Calculated properties

Q: What does LDA (VWN) give for L12 UPb3 (remark: not the ground state)?
A: The calculated band gap is 0.0 eV.
In experiments on UPb3 (Pm-3m), the band gap is 0 eV (a metal, no gap).